DFT results

indium(III) phosphide, under biaxial strain of -0.75% in the (110) plane
functional: DFT (r2SCAN)
calculated lowest direct band-gap energy E$_{dir}$: 1.060 eV
experiment: unstrained InP (sphalerite, F-43m): band gap 1.35 eV (at Γ)

Cl$_{2}$FLu (space group C2/c)
functional: hybrid DFT (HSE06)
calculated lowest direct band-gap energy E$_{dir}$: 6.403 eV

CuInS$_{4}$Si (space group I$\bar{4}$), under biaxial strain of +1% in the (001) plane
functional: DFT-LDA
calculated lowest direct band-gap energy E$_{dir}$: 1.403 eV

Cu2CaSiS3Se (space group Cm)
functional: r2SCAN50
calculated lowest direct band-gap energy E$_{dir}$: 5.631 eV

Ag2Te3Mo3O16 (space group C2)
functional: DD-RSH-CAM+SOC
calculated lowest direct band-gap energy E$_{dir}$: 4.582 eV
experiment: band gap 2.85 eV

HgCd4SSe4 (space group R3m), on the lattice of HgZn4SSe4
functional: hybrid DFT (HSE06)
calculated lowest direct band-gap energy E$_{dir}$: 1.258 eV

Cl$_{6}$CsLiTe (space group P312), under 2 GPa pressure
functional: revPBE0
calculated lowest direct band-gap energy E$_{dir}$: 4.569 eV

silver hexafluoroantimonate(V) (space group R$\bar{3}$)
functional: HISS
calculated lowest direct band-gap energy E$_{dir}$: 5.140 eV

barium zirconium trisulfide (space group R$\bar{3}$c)
functional: MS1
calculated lowest direct band-gap energy E$_{dir}$: 1.379 eV
experiment: BaZrS3 (perovskite, Pnma): band gap 1.73 eV (direct, UV-Vis and photoluminescence)

S$_{2}$SeTe$_{3}$Zn$_{6}$ (space group P1)
functional: SCAN
calculated lowest direct band-gap energy E$_{dir}$: 1.587 eV

Al$_{5}$As$_{4}$Sb (space group I$\bar{4}$m2)
functional: hybrid DFT (HSE06)
calculated lowest direct band-gap energy E$_{dir}$: 1.851 eV

CuLu$_{3}$Sb$_{2}$Te$_{2}$ (space group P$\bar{4}$m2)
functional: hybrid DFT (HSE06)
calculated lowest direct band-gap energy E$_{dir}$: 1.911 eV
hole eff. mass (directional harmonic avg.): 0.898 m₀